Computed values

r2SCAN predicts that orthorhombic ordered Ta0.5Nb0.5N [Pmm2] (remark: doubtful: it includes the strain energy of another functional's geometry) has an energy of formation of -1.30 eV/atom.
PBE0 predicts that Hf_{Y} (7-fold site) in monoclinic LaY2LuO6 [Pm] (1 in 6) has a theoretical widest gap near the Fermi level of 4.180 eV, a theoretical gap between filled and empty levels of 1.645 eV, a net spin moment of the cell of 1 μB and a largest spin moment on one atom of 0.064 μB.
revPBE gives the (11-20) surface of MgSnBi2 [R3m] (9.7 Å film) (remark: doubtful: the gap is so narrow that the bands may be crossed or inverted) a theoretical smallest direct gap of 0.255 eV.
PBE gives the (010) surface of TaW2 [Fmmm] (4.6 Å film) a mean distance to the nearest neighbour of 2.636 Å, a distance between the film's outermost nuclei of 2.333 Å and a shortest distance between two atoms of 2.565 Å.
revPBE gives the (100) surface of Pt2Si [I4/mmm] (9.9 Å film) a surface energy of 1.50 J/m2.
LDA gives neutral Sn_{i} in monoclinic ordered Zr0.5Ti0.5SnS4 [C2/m] (24-atom cell, from the pure elements) (remark: doubtful: it includes the strain energy of another functional's geometry) a defect formation energy of -1.52 eV.
LDA predicts that tetragonal SnCd2Te3 [I4/mmm] (remark: doubtful: it includes the strain energy of another functional's geometry) has an energy of formation of -0.24 eV/atom.
r2SCAN+rVV10 gives the (001) face of monoclinic CoNiSi2 [P21] (8.8 Å film) (remark: doubtful: it includes the strain energy of another functional's geometry) a surface energy of 1.67 J/m2.
PBEsol gives the (11-20) surface of TiCrC2 [R-3m] (5.9 Å film) (remark: doubtful) a surface energy of 3.10 J/m2.
PBEsol predicts that tetragonal PaSb2 [P4/nmm] (remark: without LO-TO splitting) has a top optical phonon of 165 cm-1.
PET-MAD-S 1.6 (machine-learned potential) predicts that neutral Ge_{Si} (site 2 of 3) in rhombohedral ordered Ge0.7Si0.3 [R3m] (30-atom cell, Si-rich) has a defect formation energy of -0.06 eV.
PBEsol predicts that the (100) surface of ZrTiGeSi3 [C2] (4.3 Å film) has a surface energy of 1.59 J/m2.
PBE+rVV10L gives a sheet of 3R-WS2 [R3m] (2 layers) (remark: doubtful) an ionization energy of 5.35 eV. When WS2 (R3m) is measured, the ionisation energy is 5.74 eV (film, 1 layer).
PBE predicts that the (001) face of orthorhombic SnHf3O8 [Immm] (3.4 Å film) (remark: doubtful: it includes the strain energy of another functional's geometry) has a surface energy of 2.12 J/m2.
PBE gives Zr_{Nb} in cubic NbFeSb [F-43m] (12.5% Zr) (remark: doubtful) a net spin moment of the cell of 0.407 μB and a largest spin moment on one atom of 0.082 μB.
r2SCAN predicts that wurtzite InSb has an energy of formation of -0.24 eV/atom. In the lab, InSb (F-43m) shows a formation enthalpy of -30.5 kJ/mol (298.15 K).
HSE06@PBE predicts that hexagonal GaN has a theoretical band gap of 2.93 eV. In the lab, it shows a band gap of 3.39 eV (300 K).
LDA predicts that Ta_{W} (site 3 of 3) in trigonal ordered W0.75Mo0.25S0.25Se1.75 [P3m1] (1 in 9) (remark: doubtful: it includes the strain energy of another functional's geometry) has a substitution energy of -0.57 eV.
PBE+D3(BJ) predicts that Mg_{Bi} in a sheet of BiSbSeTe2 (1 in 4) (remark: doubtful) has a work function of 4.45 eV.
PBE gives O_{N} (next to 3 Nb, 2 Ta and 1 Zr) in orthorhombic ZrTa2Nb3N6 [Amm2] (8.33% O) a lattice constant a of 5.602 Å, a lattice constant b of 3.007 Å, a lattice constant c of 15.63 Å, a mean distance from the doped site to its 6 nearest neighbours of 2.274 Å and a change in volume per atom of 0.381 %.
SevenNet-0 (machine-learned potential) gives a neutral H interstitial in ZnCdAl4O8 [F-43m] (28-atom cell, from the pure elements) a defect formation energy of 1.85 eV.
MACE-MPA-0 (machine-learned potential) gives the (010) face of orthorhombic Mg2CdO3 [Immm] (4.4 Å film) a surface energy of 0.57 J/m2.
revPBE gives rhombohedral ordered GaAl0.5In0.5O3 [R3] a mean electron mass of 0.26 m_e.
rev-vdW-DF2 gives orthorhombic ordered SnS0.5Se0.5 [Pmc21] an energy of formation of -0.53 eV/atom.